Simulation summary

Boltzmann equation in r2SCAN run on Ce6PaO12 in R-3 (remark: without scattering by electrons or spins; metallic, and in good metals electrons carry most of the heat; the lattice part leaves out scattering by electrons, so may be too high) finished: ratio of the largest to the smallest principal lattice thermal conductivity at 300 K calculated with r2SCAN = 1.16, lattice thermal conductivity along the least conductive direction at 300 K (r2SCAN) = 4.70 W/m-K, Tr(κ_L)/3 at 300 K from DFT (r2SCAN) and the Boltzmann transport equation = 4.95 W/m-K
phonons alone in r2SCAN, at 300 K run on La4BiSe3 in R-3m finished: mean free path of conduction electrons at 300 K with the r2SCAN meta-GGA = 5.6 nm
r²SCAN run on YZrO3 in C2 finished: magnetic moment per atom = 0.00 μB/atom
r²SCAN run on Sc3Pt4In in Pmma finished: width of the spectral range with hyperbolic behavior = 0.00 eV, C* value in CIELAB colour space = 26, L* value = 74, a* value = 11, CIELAB b* = 24, minimum principal-axis plasma energy ħω_p,min = 5.01 eV
r2SCANh, of the electrons alone, at long wavelengths run on AgAlTeS in Cc finished: double refraction = 0.095, optical refractive index = 2.478
HSEsol run on Li2MgGeTe4 in I-4 finished: calculated electronic band gap = 1.88 eV
DD-r2SCANH with spin-orbit coupling run on K2SbO2(PO4) in Pnma finished: calculated electronic band gap = 7.03 eV
DD-r2SCANH with spin-orbit coupling run on ordered Sr0.25Ca0.75O in Pm-3m finished: smallest vertical gap relative to the band gap E_g, both from DD-r2SCANH = 0.00 eV
HSE06, on the structure from r2SCAN+rVV10, of the electrons alone, at long wavelengths run on BaPdS2 in Cmcm finished: Δn (HSE06) = 0.598, refractive index n (HSE06) = 2.498
HSE06 run on cubic BAs in F-43m finished: calculated minimum direct band gap = 4.12 eV, calculated band gap including spin-orbit coupling = 1.75 eV, density = 5.24 g/cm³, decomposition energy ΔE_d (compound minus competing phases) = 14 meV per atom [expt.: smallest direct gap 4.12 eV (298 K, ellipsometry), band gap 1.83 eV (zincblende, single crystal, UV-Vis transmission), density 5.22 g/cm³]
linear response in PBEsol run on Y3Ge2 in P4/mbm finished: electron-phonon coupling constant λ = 0.67
PBEsol run on V3Zn in Pm-3n, (111) surface finished: specific surface energy = 2.47 J/m^2